Simulation summary

crystal & space group & system & theory & remark & result & experimental value \\
\hline
LaNi2P2 & I4/mmm & - & r2SCAN & - & mass per unit volume 6.59 g/cm^3; decomposition energy ΔEd (compound minus competing phases) 14 meV atom⁻¹; cohesive energy Ec 5.06 eV/atom; total density of states (TDOS) at EF 0.61 per eV per atom & - \\
Li2SiO3 & Cmc2_1 & - & r2SCAN & - & formation energy per atom -2.73 eV/atom & formation enthalpy = -1648.5 kJ/mol, or -2.8476 eV/atom (298 K) \\
TaRuOs & Pnma & - & PBE & - & average volume per atom 15.4 Å3/atom & - \\
zircon-type YAsO4 & - & - & r2SCAN & - & mass per unit volume 4.81 g/cm^3; decomposition energy ΔEd (compound minus competing phases) -191 meV atom⁻¹; cohesive energy Ec 5.68 eV/atom & density = 4.85 g/cm³ (chernovite (zircon type)) \\
K4FeCrS4 & I222 & - & r2SCAN & - & average volume per atom 25.9 Å3/atom & - \\
HfAuAl & R3m & - & r2SCAN & - & average volume per atom 19.2 Å3/atom & - \\
KNiFeF6 & P4_2/mmc & - & r2SCAN & - & magnetization M 0.00 Bohr magnetons per atom & - \\
Lu12Mg3Ni2 & I4/mmm & - & r2SCAN & - & magnetization M 0.10 Bohr magnetons per atom & - \\
Zn3Al2Sb2Te3 & C2 & - & HSE06 & - & calculated bandgap energy 2.19 eV & - \\
hexagonal Laves phase ZrAl2 & - & - & r2SCAN & - & average volume per atom 17.6 Å3/atom & - \\
CaLa3V4O12 & Pm & - & r2SCAN & - & formation energy per atom -3.23 eV/atom & - \\
CeNb2O6 & Pnma & - & r²SCAN+U & - & mass per unit volume 5.98 g/cm^3; decomposition energy ΔEd (compound minus competing phases) 24 meV atom⁻¹; total density of states (TDOS) at EF 0.25 per eV per atom & - \\
Ca6Nb2S11 & P-3 & - & r2SCAN & - & mass per unit volume 2.39 g/cm^3; decomposition energy ΔEd (compound minus competing phases) 132 meV atom⁻¹; cohesive energy Ec 4.85 eV/atom & - \\
Lu3BeSiAsS6 & P6_3 & - & r²SCANh & - & calculated Eg^dir 2.76 eV; mass per unit volume 5.68 g/cm^3; decomposition energy ΔEd (compound minus competing phases) 126 meV atom⁻¹ & - \\
MgBr2 & Fd-3m & no spin & r²SCAN+rVV10 & - & average volume per atom 26.4 Å3/atom & - \\
RbMnH3 & P6_3/mmc & - & r2SCAN & - & formation energy per atom -0.17 eV/atom & - \\
CrVO(PO4) & C2/c & - & r²SCAN+U & - & calculated Eg^dir 1.07 eV & - \\
Cr2WO6 & P-31m & - & r2SCAN & - & maximum on-site magnetic moment 2.30 μ_B; saturation magnetic polarisation Js 0.00 T; lowest energy among non-FM spin configurations, referenced to FM -113 meV per magnetic atom & Cr2WO6 (P42/mnm): ordered moment = 2.14 μB (for Cr, 4.2 K) \\
BaCO3 & R3m & no spin & r2SCAN & - & average volume per atom 15.0 Å3/atom & BaCO3 (Pnma): volume = 15.22 Å³/atom (diffraction) \\
YMoBO6 & P2_1 & - & HSE06 & - & calculated Eg^dir 4.90 eV & - \\
RbSc2F7 & I4/mmm & - & r²SCAN+rVV10 & - & average volume per atom 13.1 Å3/atom & - \\
TiTa2WIr4 & P4/mmm & - & PBE & - & magnetization M 0.00 Bohr magnetons per atom & - \\
SrCu3O4 & P4/mmm & - & r2SCAN & - & maximum on-site magnetic moment 0.63 μ_B; saturation magnetic polarisation Js 0.00 T; spin polarization ratio at the Fermi energy (absolute value) 0.0 %; lowest energy among non-FM spin configurations, referenced to FM -41 meV per magnetic atom & - \\
LiUOsO6 & R3 & - & r²SCAN+U & - & mass per unit volume 7.90 g/cm^3 & - \\
Ag2SiP2 & I-42d & species: Au2P3 TlP5, start: crystal & r2SCAN & - & energy given off on taking up solid Au2P3 0 eV per formula unit of Au₂P₃; relative mass taken up as Au2P3 in the first step 0.0 %; energy given off on taking up solid TlP5 0.04 eV per formula unit of TlP₅; relative mass taken up as TlP5 in the first step 228.5 % & - \\
LiInSn5 & I-4m2 & - & r2SCAN & - & magnetization M 0.00 Bohr magnetons per atom & - \\
Th2Co15Cu2 & R-3m & - & r2SCAN & - & magnetization M 1.26 Bohr magnetons per atom & - \\
RbMg2HTe2 & P4/mmm & - & r²SCAN+rVV10 & - & average volume per atom 26.2 Å3/atom & - \\
SrAlTaO5 & C2/c & - & HSE06 & - & formation energy per atom -3.05 eV/atom & - \\
fluorite-type LaH2 & Fm-3m & - & r2SCAN & - & shear modulus 36.9 GPa; Young's modulus E 93 GPa & - \\
Na6Mn5S8 & C2 & - & r2SCAN & the magnetic order is undecided & magnetization M 0.26 Bohr magnetons per atom & - \\
MgCdSiS4 & I-4 & - & HSE06 & - & calculated Eg^dir 3.89 eV & - \\